Computed values

[PET-OMat-S (machine-learned potential)] Mg₂TeS (Cm): formation energy = -1.1 eV/atom
[PBE+D3(BJ)] gallium vanadium telluride GaVTe₄ (P-6m2): density of states within about 0.2 eV of the Fermi level = 0.778 states/eV per atom, spin polarisation near the Fermi level = -28.23 %, largest spin moment on one atom = 0.767 μB
[PBE] manganese zinc gallium nitride Mn₆ZnGaN₂ (Fm-3m): net magnetic moment = 0.7 μB/atom
[vdW-DF-cx] thallium oxide Tl₄O₃, freestanding sheet, biaxial strain ε_∥ = +1%: electron affinity = 3.5 eV
[r2SCAN] K2Sn2Se5 (C2/c), at 1.5 GPa: longest distance from K to its first shell of neighbours = 4.174 Å, change in volume = -5.680 %
[SevenNet-0 (machine-learned potential)] aluminum tantalum oxide AlTaO₄ (C2/m), ε_biax = -2% in the (001) plane: energy relative to the unstrained cell = 11.14 meV/atom, mean in-plane stress, positive in tension = -7.608 GPa
[GLLB-SC] Tl2SnTe3 (C2/m), +1.2% biaxial strain in the (001) plane: calculated smallest direct gap = 0.454 eV
[PBEsol] Al2AsP (P3m1): density = 3.057 g/cm³, mean distance to the nearest neighbour = 2.397 Å, lattice constant a = 3.937 Å, lattice constant c = 6.468 Å, mean distance from the P site to its 4 nearest neighbours = 2.391 Å
[r2SCAN+rVV10] SnWS₂Se₂ (P2/m): density of states within about 0.2 eV of the Fermi level = 0.340 states/eV per atom
[PBE] InB₂P₃ (R3), ε_biax = -1% in the (11-20) plane: hole mass (harmonic mean over directions) = 0.339 m_e, energy relative to the unstrained cell = 2.274 meV/atom, mean in-plane stress, positive in tension = -2.127 GPa
[PBEsol] magnesium cadmium zinc oxide Mg₂CdZnO₄ (Pmm2): mean electron effective mass = 0.24 m_e
[PBEsol] B1 CsCl, uniaxial strain ε = +2% along [110]: energy relative to the unstrained cell = 0.620 meV/atom, uniaxial stress, positive in tension = 0.251 GPa
[SevenNet-l3i5 (machine-learned potential)] Mn3NiN (Pm-3m), +1.5% uniaxial strain along [001]: volume = 11 Å³/atom; vs experiment: unstrained Mn3NiN (Pm-3m): volume = 11.74 Å³/atom (diffraction)
[LDA] In₃PAsSb (P3m1): volume = 29 Å³/atom
[LDA] NiTi₂ intermetallic (Fm-3m), same cell size and shape as NiCu₂: calculated band gap = 0.0 eV
[SevenNet-0 (machine-learned potential)] zirconium tantalum carbide Zr₄TaC₅ (I4/mmm), uniaxial strain ε = +0.8% along [100]: volume = 13 Å³/atom
[PBE] PbSnO2Se (P4/mmm): calculated band gap = 0.0 eV
[PBEsol] CsGeI₃ (Pm-3m), same cell size and shape as CsSnI₃: bulk modulus = 10 GPa
[PET-OMat-S (machine-learned potential)] MoNi4 (I4/m), +1% biaxial strain in the (001) plane: volume = 12 Å³/atom; vs experiment: unstrained MoNi4 (I4/m): volume = 11.66 Å³/atom (diffraction)
[PBEsol] platinum silicide PtSi (P6₃mc): volume = 19 Å³/atom; vs experiment: PtSi (Pnma): volume = 14.79 Å³/atom (diffraction)
[MACE-MPA-0 (machine-learned potential)] Pb6MgZnSe8 (P2/m) (remark: without LO-TO splitting): highest zone-center phonon frequency = 206 cm-1
[r2SCAN] Li3Ru3PdO8 (R-3m), on the lattice of Li3Fe3PdO8: mean distance to the nearest neighbour = 2.051 Å, mean distance from the Ru site to its 6 nearest neighbours = 2.065 Å
[PBEsol] Au₂SbCl (R3m): density of states within about 0.2 eV of the Fermi level = 0.265 states/eV per atom, mean Fermi velocity = 6.756 10⁵ m/s
[PBE+U] EuRhGa (Pnma): volume = 21 Å³/atom